Simulation summary

Q: What does r2SCAN give for C54 TiSi2?
A: The lattice constant a is 4.781 Å, the lattice constant b is 8.232 Å and the lattice constant c is 8.516 Å.
Experiment gives it a = 4.8, b = 8.268, c = 8.552 Å (diffraction, on the paper's own axes).